TaNbSe [P4/nmm]
functional: r2SCAN+D4
atomic volume: 19.0 Å³/atom

Al3Zr2C4 [P63/mmc]
functional: r2SCAN
atomic volume: 12.0 Å³/atom

B19 WIr [Pmma]
functional: r2SCAN
atomic volume: 14.9 Å³/atom
observed: volume 14.78 Å³/atom (diffraction)

NaBa4CuO4(CO3)2 [I-42m]
functional: HSE06
atomic volume: 14.6 Å³/atom